Calculated properties

crystal  symmetry  system  functional  remark  result  experiment
PdPtTiY  #216  -  vdW-DF2  -  volume per atom 20.2 Å³ per atom  -
Ag (elemental silver)  #225  -  DFT-r2SCAN  -  DOS within ~0.2 eV of E_F 0.257 states/eV per atom; mean magnitude of the group velocity on the Fermi surface 14.73 10⁵ m/s; intraband plasma frequency ω_p (isotropic average) 9.333 eV; direction-averaged ρλ 8.500 10⁻¹⁶ Ω m²  plasma energy = 9 eV (approximate, Drude plasma energy)
manganese aluminium boride MAB phase  #65  uniaxial strain ε = +2% along [100]  DFT-PBEsol  -  lowest optical phonon frequency at Γ (imaginary shown as negative) 222.2 cm-1  -
CHfW  #157  -  PET-OMAD-S (machine-learned potential)  -  Hill shear modulus 131.1 GPa; Hill Young's modulus E_H 333.3 GPa; stiffness matrix element C11 406.1 GPa; stiffness matrix element C12 144.2 GPa; stiffness matrix element C13 168.5 GPa; stiffness matrix element C33 412.6 GPa  -
TiS (titanium(II) sulfide)  #187  -  HSEsol+SOC  -  calculated bandgap energy 0.00 eV  -
AgAsGa₂Te₂  #119  -  DFT-r2SCAN  -  lowest optical phonon frequency at Γ (imaginary shown as negative) 24.66 cm-1; Tr(κ_L)/3 at room temperature 2.856 W/(m K); lattice thermal conductivity κ_⊥ (normal to c) at room temperature 3.494 W/(m K); orientation-averaged phonon thermal conductivity at room temperature for isotopically pure material 2.887 W/(m K)  -
CsOsF₆ (caesium hexafluoroosmate(V))  #148  uniaxial strain ε = +3% along [1-100]  r²SCAN0  -  calculated bandgap energy 5.02 eV  -
MoWV8  P-1  -  HSE12s  -  DOS within ~0.4 eV of E_F 0.954 states/eV per atom; ΔE_mix vs. I4/m MoV₄ and I4/m WV₄ 5.280 meV/atom  -
Al₃As₅In₂  #119  -  WC  doubtful: it includes the strain energy of another functional's geometry  heat of formation -0.36 eV per atom  -
AlN (aluminium nitride)  #160  P = 5 GPa  MEAM (force field)  -  volume per atom 10.2 Å³ per atom  AlN (P63mc) at ambient pressure: volume = 10.43 Å³/atom (diffraction)
AlSbO₄ (aluminium antimonate)  #13  -  r²SCAN+D3(BJ)  -  calculated bandgap energy 3.08 eV  -
MgLuNS  P4/mmm  -  PET-OMat-S+D3(BJ) (machine-learned potential)  -  stiffness matrix element C44 65.21 GPa; Hill-averaged Poisson ratio 0.214; longitudinal wave velocity of the polycrystalline aggregate 5.999 km s⁻¹; aggregate shear-wave velocity V_S 3.620 km s⁻¹; Debye temperature from elastic constants 480.9 K  -
chalcopyrite-type CuN₂P  -  uniaxial strain ε = -1.2% along [001]  r²SCAN+D4  -  average high-frequency dielectric constant 6.052; mean long-wavelength refractive index 2.460; birefringence n_∥ − n_⊥ relative to the optic axis -0.038  -
InGaSe2  P3m1  -  PET-OMat-S+D3(BJ) (machine-learned potential)  -  lowest optical phonon frequency at Γ (imaginary shown as negative) 20.43 cm-1  -
Cl₆Na₂SnZn  #146  -  r²SCAN+SOC  -  volume per atom 24.9 Å³ per atom  -
Cu₅Ge  #155  -  DFT-r2SCAN  without LO-TO splitting  ω_max(Γ) 245 cm-1  -
NbW  #25  -  DFT-r2SCAN  -  heat of formation 0.11 eV per atom  -
BaO₃Pd  #12  -  r²SCAN-L  -  volume per atom 15.0 Å³ per atom  -
K3InBr4  I4/mmm  +3.6% biaxial strain in the (001) plane  r²SCAN+SOC  -  calculated minimum vertical band gap 2.868 eV  -
Cd₅O₆Sr  #12  -  MACE-MPA-0+D3(BJ) (machine-learned potential)  -  heat of formation -1.52 eV per atom  -
Ca4AsSe2Cl  I4/mmm  -  DFT-r2SCAN  -  volume per atom 26.1 Å³ per atom  -
Ta2W3IrAl2  P4mm  -  DFT-r2SCAN  -  DOS within ~0.2 eV of E_F 0.579 states/eV per atom  -
Ca2Cu  I4/mmm  -  DFT-PBEsol  -  ρλ figure of merit for basal-plane transport 12.62 10⁻¹⁶ Ω m²; ρλ product along [001] 13.13 10⁻¹⁶ Ω m²; Hill-averaged Poisson ratio 0.272; longitudinal wave velocity of the polycrystalline aggregate 4.095 km s⁻¹; aggregate shear-wave velocity V_S 2.292 km s⁻¹; Debye temperature from elastic constants 252.5 K  -
FrAu3S2  P-3m1  -  DFT-PBEsol  -  ε_s 8.7  -